Computed values

* cubic lanthanum ferrite: TM net magnetic moment 0.54 μB per atom [observed: LaFeO3 (orthorhombic perovskite, Pnma): saturation moment per atom 0.0088 μB (single crystal, in a saturating field, weak ferromagnetic moment of canted antiferromagnet, bulk)]
* ZrMn2O6 in P-31m, at 2.5 GPa: DFT-LDA (remark: not the ground state) net magnetic moment 0.67 μB per atom
* Hf2VS3Se3 in No. 146: rVV10 net magnetic moment 0.12 μB per atom
* NiSnF6 in No. 148, at 10 GPa: r²SCAN+rVV10 net magnetic moment 0.25 μB per atom
* Ca2Mn4N2AsP in Amm2: mBEEF (remark: not the ground state) net magnetic moment 0.65 μB per atom
* NdPdGa6 in No. 123: DFT (PBEsol) net magnetic moment 0.44 μB per atom
* GdIr3Pt2 in Cmmm: HISS net magnetic moment 1.11 μB per atom
* Rb2MnI4 in No. 139, -2.25% isotropic strain within the (001) plane: rMS-RPBEl net magnetic moment 0.00 μB per atom
* Nb2Co in I4/mmm: LAK net magnetic moment 0.50 μB per atom
* VZrTaO6 in P42nm: DFT (PBEsol) net magnetic moment 0.22 μB per atom
* MoCuNi2 in No. 139, cell parameters taken from MoPtNi2: DFT (PBEsol) net magnetic moment 0.00 μB per atom
* BaSr2NiS2O2 in P1: vdW-DF-cx net magnetic moment 0.25 μB per atom
* CsNdO2 in No. 166: PBE0-1/3 net magnetic moment 0.75 μB per atom
* manganese telluride in No. 136: PBEsol+SOC (remark: not the ground state) net magnetic moment 2.49 μB per atom
* NiPtF6 in No. 148: HSEsol net magnetic moment 0.25 μB per atom [observed: saturation moment per atom 0.136 μB (LiSbF6 type, 4.2 K, magnetization vs 1/H)]
* VRh in No. 221: DFT (PBEsol) net magnetic moment 0.80 μB per atom
* LaCoNiAs2 in No. 119, -1% strain applied along the [001] axis: PBEsol+SOC net magnetic moment 0.11 μB per atom
* Ca2ZrMnO6 in No. 225: MS-B86bl (remark: not the ground state) net magnetic moment 0.30 μB per atom
* MnFePtNi3 in No. 99: DFT (PBEsol) net magnetic moment 1.34 μB per atom
* L12 Fe3Pt in No. 221: WC net magnetic moment 2.12 μB per atom [observed: saturation moment per atom 2.15 μB]
* Fe2Co in No. 164, (0001) biaxial strain, ε_∥ = +3%, ε_⊥ = 0: HSE06 hybrid DFT net magnetic moment 2.54 μB per atom
* VCo in No. 221: DFT (PBEsol) net magnetic moment 0.91 μB per atom
* RuAu3 in P-6m2: DFT (PBEsol) net magnetic moment 0.27 μB per atom
* TaNbCo4Al6 in I4/mmm, on the lattice of TaNbRh4Al6: r2SCAN meta-GGA net magnetic moment 0.21 μB per atom
* L12 FePd3 in Pm-3m, at 7.5 GPa: r²SCAN+SOC net magnetic moment 1.10 μB per atom [observed: FePd3 (Cu3Au type, Pm-3m) at ambient pressure: saturation moment per atom 1.1 μB (polycrystal, atomically ordered, extrapolated to 0 K, magnetisation)]
* TiIrCoAl in No. 216: PBEsol+SOC net magnetic moment 0.25 μB per atom
* EuLa2Ga3 in No. 123: DFT (PBEsol) net magnetic moment 1.13 μB per atom
* MnRuPdAl in No. 216, cell parameters taken from MnRuNiAl: r2SCAN meta-GGA net magnetic moment 1.02 μB per atom
* HfMnAu4 in No. 123, at 8 GPa: rSCAN net magnetic moment 0.69 μB per atom
* NaGdSe2 in No. 166, -0.8% isotropic strain within the (0001) plane: HSE06 hybrid DFT net magnetic moment 1.75 μB per atom
* Co2ZnSn in No. 225, +0.8% isotropic strain within the (110) plane: r2SCAN meta-GGA net magnetic moment 0.31 μB per atom
* 2H-vanadium ditelluride: DFT-LDA net magnetic moment 0.21 μB per atom